Ca2Fe(PO4)2·4H2O (P-1): theory against experiment

Volume
- calculated, r2SCAN+U: 9.34 Å³/atom
- experiment: 9.40 Å³/atom (diffraction)

Density
- calculated, r2SCAN+U: 2.83 g/cm³
- experiment: 2.81 g/cm³ (anapaite)
- experiment: 2.83 g/cm³ (anapaite, specific gravity of mineral)